r²SCAN gives Ca2GdO3 (space group P-3m1) a cell volume per atom of 14.0 A^3/atom. HSE06 gives In3SbO7 (space group Cmcm) a cell volume per atom of 12.1 A^3/atom. r²SCAN predicts that Ca2Al3Sn (space group R-3m) has a cell volume per atom of 22.5 A^3/atom. r2SCANh gives zincblende indium(III) antimonide (space group F-43m) a cell volume per atom of 34.9 A^3/atom. In the lab, it shows a volume of 34.12 Å³/atom (diffraction).